Computed values

tetragonal lithium aluminum selenide (LiAlSe2) (space group I-42d), Ge_Al defect, 10% Ge doping | hybrid DFT (HSE06) | computed largest energy gap near the Fermi level 1.842 eV | computed ε(lowest unoccupied) − ε(highest occupied) 0.806 eV | total spin moment m_s of the cell 1 μB | max. atomic spin moment m_s 0.166 μB; vs measured: undoped LiAlSe2 (Pna21): band gap 3.6 eV (powder, optical band gap)
monoclinic ordered Hg0.875Zn0.125Se0.375Te0.625 (space group Cm), neutral V_Hg defect (site 4 of 7), 48-atom host supercell, chemical potentials taken from the elemental phases | r²SCAN+SOC (remark: doubtful: it includes the strain energy of another functional's geometry) | defect formation energy 1.5 eV